Crystal & Space group & System & Functional & Remark & Result & experiment \\
\hline
NpSi2 (neptunium disilicide) & C2/c & under uniaxial strain of +3.6% in the [010] direction & PBEsol & - & total magnetic moment per atom 0.00 Bohr magnetons per atom & - \\
ordered In0.5Al1.5BN3 & P3m1 & under 10 GPa & rev-vdW-DF2 & - & electron effective mass m* 0.81 m₀ & - \\
Co3Ge2S2 & R-3m & shear strain of +6.75% between the [0001] and [1-100] directions & AM05 & - & total magnetic moment per atom 0.00 Bohr magnetons per atom & - \\
CeAg3As2 & P-3m1 & lattice parameters set to CeAg3Sb2 values & rMS-RPBEl & - & total magnetic moment per atom 0.16 Bohr magnetons per atom & - \\
Tl2SCl4Br2 & I4/mmm & - & LDA & - & calculated minimum direct band gap 2.118 eV & - \\
NaAs3O4Br2 & Amm2 & - & MACE-MPA-0 (machine-learned potential) & - & lowest zone-center optical phonon frequency (negative if imaginary) -136.5 cm-1 & - \\
C2H9N4O4P & Cc & under 3 GPa & r2SCAN+D3(BJ) & - & volume 7.9 Å³/atom & C2H9N4O4P (Cc) at ambient pressure: volume = 9.31 Å³/atom (293 K, diffraction) \\
Se2S & P2_1 & - & PET-OMAD-S+D3(BJ) (machine-learned potential) & doubtful: it relaxed to a cell whose proportions differ from the given one's by over 8% & volume 21.5 Å³/atom & - \\